Formula & Symmetry & System & Theory & Work function [eV] & expt. \\
\hline
BaPd2Sb2 & I4/mmm & (116) surface & r2SCAN meta-GGA & 3.6 & - \\
ThB12 & Fm-3m & (211) surface & r2SCAN+rVV10 & 4.5 & - \\
ZrMoSi & Pnma & (112) surface plane & r2SCAN meta-GGA & 4.2 & - \\
MnPd₃Ge₂ & Pnma & (111) surface plane & r2SCAN meta-GGA & 4.4 & - \\
NbW8 & I4/mmm & (211) surface & r2SCAN meta-GGA & 4.4 & - \\
Cu₁₃Si₂ & P-1 & (113) surface plane & r2SCAN meta-GGA & 4.9 & - \\
LiCu₂As₂ & C2/m & (001) surface plane & r2SCAN meta-GGA & 4.5 & - \\
TiW₂Re & Immm & (114) surface plane & r2SCAN meta-GGA & 4.3 & - \\
CaAu₂In & Fm-3m & (211) surface plane & r2SCAN+rVV10 & 3.7 & - \\
Hf₅ZnSb₃ & P6₃/mcm & (0001) surface plane & r2SCAN meta-GGA & 3.5 & - \\
W6Mo & R-3 & (10-11) surface & r2SCAN meta-GGA & 4.2 & - \\
Rh & Fm-3m & (100) surface & r2SCAN+rVV10 & 5.2 & work function = 5.3 eV (single crystal, (100) face, recommended value from a review of measurements) \\
ScGe3 & Cmcm & (151) surface & r2SCAN+rVV10 & 4.5 & - \\
Y₆C₂N & C2/m & (10-1) surface plane & r2SCAN+D4 & 3.2 & - \\
Gd₄C₂Cl₅ & Immm & (001) surface plane & r2SCAN meta-GGA & 2.1 & - \\
Heusler YbAu₂In & - & (110) surface plane & r2SCAN+rVV10 & 3.8 & - \\
Ag5Hg & Cmmm & (010) surface & r2SCAN+rVV10 & 4.2 & - \\
ScZrCoSi₂ & C2/m & (20-1) surface plane & r2SCAN meta-GGA & 3.2 & - \\
Ca5Au2 & C2/c & (11-1) surface & r2SCAN meta-GGA & 2.8 & - \\
Mn2Co3Al & P-3m1 & (11-20) surface & r2SCAN meta-GGA & 4.6 & - \\
Sr₅YO₆ & C2/m & (131) surface plane & r2SCAN meta-GGA & 3.1 & - \\
Hf₄AlC₂N & P6₃/mmc & (10-10) surface plane & r2SCAN meta-GGA & 3.5 & - \\
RuIr₃O₈ & Immm & (211) surface plane & r2SCAN meta-GGA & 5.3 & - \\
Mg3AuGa3 & C2/m & (113) surface & r2SCAN meta-GGA & 4.1 & - \\
SnTe₅ & P2/m & (10-1) surface plane & r2SCAN+rVV10 & 4.7 & - \\
Sc₃Ir₄Zn & P4/mmm & (110) surface plane & DFT-LDA & 4.6 & - \\
Sn₄SbTe₃ & I4/mmm & (100) surface plane & r2SCAN+rVV10 & 4.4 & - \\
Nb₂Mo₃Ga₃ & P6₃/mcm & (10-11) surface plane & r2SCAN meta-GGA & 4.2 & - \\
TbY₂Ni & Pnma & (110) surface plane & r2SCAN meta-GGA & 3.3 & - \\
Nd3B2N4 & Immm & (121) surface & r2SCAN meta-GGA & 2.0 & - \\
alpha-ditantalum carbide & - & (01-12) surface plane & DFT (PBEsol) & 3.8 & - \\
Ni2TiSi & P63/mmc & (10-12) surface, no spin & r2SCAN meta-GGA & 4.1 & - \\